Computed values

At the AM05 level, Ti3Mo3C5 (Cm, no. 8) shows an average DOS within approximately ±0.4 eV of the Fermi level of 0.381 states/eV per atom.
According to DFT-PBE, Si2GeSb4 (P2_1/m, no. 11) has an average DOS within approximately ±0.4 eV of the Fermi level of 0.354 states/eV per atom.
According to optB88-vdW, Cu2CoSiS4 (I-42m, no. 121) has an average DOS within approximately ±0.4 eV of the Fermi level of 0.373 states/eV per atom and a maximum local spin moment of 2.080 μB.
According to DFT-PBEsol, ordered AuIn1.5Al0.5 (Cmmm, no. 65) (remark: doubtful) has an average DOS within approximately ±0.4 eV of the Fermi level of 0.299 states/eV per atom.
Measurements on unstrained NaVO2 (C2/m) find an ordered moment of 0.98 μB (powder, for V). At the DFT-PBEsol level, NaVO2 (C2/m, no. 12) (biaxial ε∥ = +1.6%, (100) plane) shows an average DOS within approximately ±0.4 eV of the Fermi level of 0.578 states/eV per atom, a maximum local spin moment of 1.475 μB, an energy difference ΔE with respect to the unstrained lattice of 3.701 meV atom⁻¹ and a mean in-plane stress σ∥ (positive = tensile) of 3.882 GPa.
In the lab, ScTaFe4 (alloy, P63/mmc) shows an ordered moment of 0.38 μB (for Fe, 1.5 K, neutron powder diffraction). According to DFT-PBE, ScTaFe4 (P6_3mc, no. 186) has an average DOS within approximately ±0.4 eV of the Fermi level of 0.923 states/eV per atom, a spin polarization near the Fermi level of -4.51 % and a maximum local spin moment of 1.781 μB.
According to DFT-PBEsol, La2CoIn5Ga5 (I-4m2, no. 119) (biaxial ε∥ = -0.5%, (100) plane) has an average DOS within approximately ±0.4 eV of the Fermi level of 0.386 states/eV per atom.
At the vdW-DF-C09 level, LaAl7N8 (P4/mmm) shows an average DOS within approximately ±0.4 eV of the Fermi level of 0.077 states/eV per atom.
At the DFT-r2SCAN level, Si6Ge3CSn2 (Cm) (-2.25% biaxial strain in the (001) plane) shows an average DOS within approximately ±0.4 eV of the Fermi level of 0.109 states/eV per atom, an energy difference ΔE with respect to the unstrained lattice of 11.63 meV atom⁻¹ and a mean in-plane stress σ∥ (positive = tensile) of -3.652 GPa.
According to DFT (LDA), Al3B5As8 (Pm, no. 6) (P = 3 GPa) has an average DOS within approximately ±0.4 eV of the Fermi level of 0.228 states/eV per atom.
At the r2SCAN+rVV10 level, Pd2Si (palladium silicide) (Pnnm, no. 58) (P = 15 GPa) shows an average DOS within approximately ±0.4 eV of the Fermi level of 0.299 states/eV per atom.
According to DFT-r2SCAN, TiHfCN (Pm, no. 6) (+1.6% [001] uniaxial strain) has an average DOS within approximately ±0.4 eV of the Fermi level of 0.291 states/eV per atom, an energy difference ΔE with respect to the unstrained lattice of 3.811 meV atom⁻¹ and a uniaxial tensile stress (negative in compression) of 7.065 GPa.
According to DFT-PBEsol, TiRuO4 (P-421m) has an average DOS within approximately ±0.4 eV of the Fermi level of 0.492 states/eV per atom.
At the DFT-PBE level, NbWCr2N2 (P4/nmm, no. 129) (P4/nmm atomic arrangement with 50% mixed pairs) shows an average DOS within approximately ±0.4 eV of the Fermi level of 0.445 states/eV per atom.
According to DFT-r2SCAN, Nb7MoN8 (Pmm2) has an average DOS within approximately ±0.4 eV of the Fermi level of 0.180 states/eV per atom.
At the RPBE level, HfZr3Ti2N6 (Cm, no. 8) (biaxial ε∥ = +0.5%, (001) plane) shows an average DOS within approximately ±0.4 eV of the Fermi level of 0.378 states/eV per atom.